{"compound": "GeSi₁₀C", "space_group": "#156", "method": "DFT-LDA", "volume [Å³ per atom]": 18.1}
{"compound": "W3S5Se", "space_group": "P3m1", "method": "r²SCAN+D3(BJ)", "volume [Å³ per atom]": 18.4}
{"compound": "Ge2Si", "space_group": "Imm2", "method": "PET-MAD-S 1.6 (machine-learned potential)", "volume [Å³ per atom]": 21.9}
{"compound": "Ru₆ZrSi₄", "space_group": "#187", "method": "HSE06 hybrid DFT", "volume [Å³ per atom]": 13.9}
{"compound": "PtKO₆I", "space_group": "#149", "method": "SCAN+rVV10", "volume [Å³ per atom]": 15.2}
{"compound": "Cu₃Ti", "space_group": "#123", "method": "r2SCAN meta-GGA", "volume [Å³ per atom]": 12.7}
{"compound": "Al₄CoRu₂", "space_group": "#166", "method": "r²SCAN+rVV10", "volume [Å³ per atom]": 14.0}
{"compound": "IrCsSe₂", "space_group": "#164", "method": "SevenNet-l3i5 (machine-learned potential)", "volume [Å³ per atom]": 27.1}
{"compound": "SrGeO3", "space_group": "Pm-3m", "system": "at 10 GPa", "experiment": "SrGeO3 (C2/c) at ambient pressure: volume 15.91 Å³/atom (293 K, diffraction)", "method": "AFQMC", "volume [Å³ per atom]": 10.5}
{"compound": "Pt₂S₂SeTe", "space_group": "#156", "method": "r²SCAN+rVV10", "volume [Å³ per atom]": 21.1}
{"compound": "Al₂GaN₃", "space_group": "#186", "system": "at p = 4 GPa", "method": "PET-OMat-S (machine-learned potential)", "volume [Å³ per atom]": 10.8}
{"compound": "PbPd₂Mn", "space_group": "#225", "system": "+2.4% (001) biaxial strain", "method": "PET-OMat-S (machine-learned potential)", "volume [Å³ per atom]": 17.7}
{"compound": "Al₃CuPd₄", "space_group": "#123", "method": "DFT (PBEsol)", "volume [Å³ per atom]": 13.8}
{"compound": "Zr₂Hf", "space_group": "#191", "method": "rev-vdW-DF2", "volume [Å³ per atom]": 22.4}
{"compound": "MnLaAs", "space_group": "#129", "method": "HSE06+D3(BJ)", "remark": "doubtful", "volume [Å³ per atom]": 21.6}
{"compound": "wolframite-type zinc molybdate", "system": "uniaxial strain ε = +1.5% along [001]", "experiment": "unstrained ZnMoO4 (P-1): volume 14.27 Å³/atom (diffraction)", "method": "LC-ωPBE", "volume [Å³ per atom]": 10.9}
{"compound": "NiRu₅", "space_group": "#187", "method": "DFT-LDA", "volume [Å³ per atom]": 12.7}
{"compound": "half-Heusler RhZrSb", "system": "+1% (110) biaxial strain", "method": "r2SCAN meta-GGA", "volume [Å³ per atom]": 21.1}
{"compound": "TaYAs", "space_group": "#139", "system": "+1.5% (001) biaxial strain", "method": "PET-OMAD-S (machine-learned potential)", "volume [Å³ per atom]": 20.2}
{"compound": "NbZn3Pt4", "space_group": "I4/mmm", "method": "HSE06 hybrid DFT", "volume [Å³ per atom]": 14.9}
{"compound": "monoclinic Ga2S3", "space_group": "Cc", "experiment": "volume 21.34 Å³/atom (294 K, diffraction)", "method": "r2SCAN meta-GGA", "volume [Å³ per atom]": 22.0}
{"compound": "PbCs₂F₆", "space_group": "#164", "method": "r2SCAN meta-GGA", "volume [Å³ per atom]": 19.9}
{"compound": "Sc2Se2Te", "space_group": "Immm", "method": "DFT (PBEsol)", "volume [Å³ per atom]": 25.9}
{"compound": "La2PtGe3", "space_group": "Imm2", "method": "HSE06 hybrid DFT", "volume [Å³ per atom]": 23.0}
{"compound": "PdZnP", "space_group": "#216", "method": "vdW-DF-cx", "volume [Å³ per atom]": 15.7}
{"compound": "AlPdTa", "space_group": "#107", "method": "PET-OMat-S (machine-learned potential)", "volume [Å³ per atom]": 15.7}
{"compound": "K₂RbI₃", "space_group": "#164", "method": "HSE06 hybrid DFT", "volume [Å³ per atom]": 47.6}
{"compound": "IF₃ (iodine trifluoride)", "space_group": "#36", "system": "at p = 1 GPa", "method": "rVV10", "volume [Å³ per atom]": 16.4}
{"compound": "K₂RbH₂F", "space_group": "#139", "system": "+1.5% (001) biaxial strain", "method": "PET-MAD-S 1.6 (machine-learned potential)", "volume [Å³ per atom]": 22.8}
{"compound": "Cu₄AgLi₅", "space_group": "#65", "method": "DFT-LDA", "volume [Å³ per atom]": 12.6}
{"compound": "AlB3N4", "space_group": "P-43m", "method": "r2SCAN meta-GGA", "volume [Å³ per atom]": 7.0}
{"compound": "Sn₂Ga₂Zn₂Sb₅As", "space_group": "#5", "method": "HSEsol+SOC", "volume [Å³ per atom]": 28.8}